Calculated properties

Formula, Symmetry, Case, Functional, Remark, Result, experimental value
Ba₂BiTaO₆, R3̄, "In_Bi, 1 of 4 replaced", HISS, -, computed largest eigenvalue gap in the neighborhood of the Fermi level 4.140 eV; computed energy of the lowest unoccupied state relative to the highest occupied state 4.140 eV, "Ba2BiTaO6 (R-3): band gap = 3.2 eV (film, 40 nm, optical absorption)"
Sn₂PtS₄Se₂, -, "V_S⁰ (site 2 of 4) in a sheet, simulation box of 27 atoms", hybrid DFT (HSE06), -, computed largest eigenvalue gap in the neighborhood of the Fermi level 1.385 eV; computed energy of the lowest unoccupied state relative to the highest occupied state 1.385 eV, -
AuI, Cmme, -, DD-r2SCANH, -, computed largest eigenvalue gap in the neighborhood of the Fermi level 2.337 eV; computed energy of the lowest unoccupied state relative to the highest occupied state 2.337 eV, -
Ga2TeS, -, "Si substituting for Ga (next to 1 Ga, 1 S and 2 Te) in a sheet, 1 in 16", SOGGA, -, computed largest eigenvalue gap in the neighborhood of the Fermi level 1.189 eV; computed energy of the lowest unoccupied state relative to the highest occupied state 0.000 eV, -
chalcopyrite CuInS₂, -, "Rh_In, 1 of 8 replaced", hybrid DFT (HSE06), -, computed largest eigenvalue gap in the neighborhood of the Fermi level 0.302 eV; computed energy of the lowest unoccupied state relative to the highest occupied state 0.000 eV, "undoped CuInS2 (chalcopyrite, I-42d): band gap = 1.55 eV (direct)"
Ga4B3P7, Cm, "neutral P vacancy (site 5 of 7), 42-atom cell", DD-PBE0, -, computed largest eigenvalue gap in the neighborhood of the Fermi level 0.377 eV; computed energy of the lowest unoccupied state relative to the highest occupied state 0.377 eV; total spin moment per cell 1 μB; largest local spin magnetic moment μ_spin 0.308 μB, -
VSe₂, -, 2D slab, hybrid DFT (HSE06), -, computed largest eigenvalue gap in the neighborhood of the Fermi level 0.882 eV; computed energy of the lowest unoccupied state relative to the highest occupied state 0.882 eV; largest local spin magnetic moment μ_spin 1.276 μB, -
GdWO4Cl, C2/m, -, hybrid DFT (HSE06), -, computed largest eigenvalue gap in the neighborhood of the Fermi level 4.486 eV; computed energy of the lowest unoccupied state relative to the highest occupied state 4.486 eV; largest local spin magnetic moment μ_spin 6.942 μB, -
Cs₂AgAuCl₂Br₄, I4/mmm, "I_Cl, 1 of 8 replaced", hybrid DFT (HSE06), -, computed largest eigenvalue gap in the neighborhood of the Fermi level 1.695 eV; computed energy of the lowest unoccupied state relative to the highest occupied state 1.146 eV, -
AgFeS2, I-42d, "neutral S vacancy, 40-atom cell", PBE0, -, computed largest eigenvalue gap in the neighborhood of the Fermi level 2.196 eV; computed energy of the lowest unoccupied state relative to the highest occupied state 2.196 eV; total spin moment per cell 0.000 μB; largest local spin magnetic moment μ_spin 3.787 μB, "AgFeS2 (I-42d): band gap = 0.88 eV (nanostructure, optical measurements on nanowire ensembles)"
Ga₂Al₃BAs₆, Pm, "Pb_Ga (site 2 of 2), 1 of 4 replaced", hybrid DFT (HSE06), -, computed largest eigenvalue gap in the neighborhood of the Fermi level 0.512 eV; computed energy of the lowest unoccupied state relative to the highest occupied state 0.000 eV, -
Mg2CdZnTe4, Pmm2, "neutral Zn-on-Te antisite (next to 2 Cd and 2 Mg), 32-atom cell", SG4, -, computed largest eigenvalue gap in the neighborhood of the Fermi level 0.889 eV; computed energy of the lowest unoccupied state relative to the highest occupied state 0.889 eV, -
CsRbTe₃, Cc, "V_Te⁰ (site 3 of 3), simulation box of 30 atoms", HISS, -, computed largest eigenvalue gap in the neighborhood of the Fermi level 1.224 eV; computed energy of the lowest unoccupied state relative to the highest occupied state 1.224 eV, -
BaCa2ZnSe4, Cmcm, "neutral Se vacancy (next to 4 Ca), 32-atom cell", hybrid DFT (HSE06), "doubtful: the moment doesn't fit the electron count, so bands are partly filled on this k-mesh", computed largest eigenvalue gap in the neighborhood of the Fermi level 1.662 eV; computed energy of the lowest unoccupied state relative to the highest occupied state 0.000 eV; total spin moment per cell 0.750 μB; largest local spin magnetic moment μ_spin 0.026 μB, -
Rb2SnZn2Te4, P-1, "neutral Te vacancy (3-fold site), 27-atom cell", hybrid DFT (HSE06), -, computed largest eigenvalue gap in the neighborhood of the Fermi level 0.909 eV; computed energy of the lowest unoccupied state relative to the highest occupied state 0.909 eV, -
zinc-blende Si₀.₅Sn₀.₅, -, "Sb_Sn, 1 of 16 replaced", DFT (r2SCAN), -, computed largest eigenvalue gap in the neighborhood of the Fermi level 0.496 eV; computed energy of the lowest unoccupied state relative to the highest occupied state 0.000 eV, -